Co3Ga4 (R-3m); r2SCAN; G 76 GPa; modulus of elasticity 194 GPa
Ga2IrO6 (C2); r2SCAN; net spin moment 0.00 μ_B/atom
FePdSnGeS4 (Pc); r2SCAN+rVV10; formation enthalpy -0.46 eV per atom
Fe9Al13Ge2 (C2/m), u: 7.2, double counting: fixed, bands: r2scan, kelvin: 600; r2SCAN+DMFT at 600 K with U = 7.2 eV and a fixed double counting, paramagnetic; DMFT gap in the paramagnetic phase 0.0 eV; DMFT mass enhancement 1.22; coefficient of the T-linear electronic heat capacity per formula unit in DMFT 11.8 mJ/(mol K²)
Ga2Ge2Te (I41/amd); r2SCAN; G 36 GPa; modulus of elasticity 88 GPa
CuScCr4S8 (F-43m); r2SCAN; ρ_calc 3.69 g/cc; E_hull (compound itself excluded from the hull) 20 meV atom⁻¹; energy of cohesion 4.41 eV per atom
YZn11 (Pm-3m); PBEsol; bulk elastic modulus 94 GPa
Y2NiSiO6 (C2/m); r2SCAN+U; atomic volume 10.3 Å^3/atom
K3PtI (P-6m2); HSE06; computed min. direct gap 2.63 eV
MnCuGa (Imma); r2SCAN; G 78 GPa; modulus of elasticity 189 GPa
Ti3PtP2 (Pmn21); r2SCAN+rVV10; atomic volume 14.5 Å^3/atom
TmMn2Si2C (P4/mmm); r2SCAN; energy of the lowest non-altermagnetic order relative to the lowest altermagnetic order -121.4 meV per magnetic atom
CaBi2O4 (C2/m); r2SCAN+rVV10; mean Li half-cell voltage on discharge to 1.5 V 1.86 V; Li storage capacity down to 1.5 V 308 mAh/g; volume change on Li uptake down to 1.5 V 43 %; capacity fraction attributable to Bi if fully reduced 100 %
Ni9Al17O34 (C2/m); r2SCAN+U; ρ_calc 4.30 g/cc; E_hull (compound itself excluded from the hull) 121 meV atom⁻¹
IrCuSi2 (C2/m); r2SCAN; ρ_calc 8.57 g/cc; E_hull (compound itself excluded from the hull) 221 meV atom⁻¹; energy of cohesion 5.34 eV per atom; density of states at the Fermi level 0.26 per eV per atom
Mg3VN2Se2 (Cmcm); r2SCAN+rVV10; formation enthalpy -1.27 eV per atom
Y2O3 (yttrium(III) oxide) (P42/mcm); r2SCAN; atomic volume 15.9 Å^3/atom [experiment: Y2O3 (Ia-3): volume = 14.90 Å³/atom (295 K, diffraction)]
Mg2MoO5 (P-1); r2SCAN; computed min. direct gap 3.10 eV
Pa2ZnC2 (I4/mmm); r2SCAN; ρ_calc 11.29 g/cc; E_hull (compound itself excluded from the hull) 76 meV atom⁻¹; energy of cohesion 6.28 eV per atom; density of states at the Fermi level 0.54 per eV per atom
Fe3Al (triiron aluminide) (Pm-3m); r2SCAN; ρ_calc 6.60 g/cc; E_hull (compound itself excluded from the hull) 74 meV atom⁻¹; energy of cohesion 4.51 eV per atom; density of states at the Fermi level 0.79 per eV per atom [experiment: Fe3Al (DO3, Fm-3m): density = 6720 kg/m³ (nominal Fe3Al, alloy listed with about 2.5 wt% Cr and 1 wt% Nb)]
BNO4 (Pbcm); r2SCAN+rVV10; formation enthalpy -1.14 eV per atom
HfV6Rh (P21/m); r2SCAN; atomic volume 14.6 Å^3/atom
CaTe (P63/mmc); diffusion Monte Carlo on cohesion (with LDA's fixed nodes); cohesive energy E_coh from diffusion quantum Monte Carlo 4.05 eV per atom [experiment: CaTe (Fm-3m): cohesive energy = 662 kJ/mol (heats of formation)]
Ge2WO7 (P-1); r2SCAN+rVV10; ρ_calc 7.35 g/cc; E_hull (compound itself excluded from the hull) 55 meV atom⁻¹; energy of cohesion 5.67 eV per atom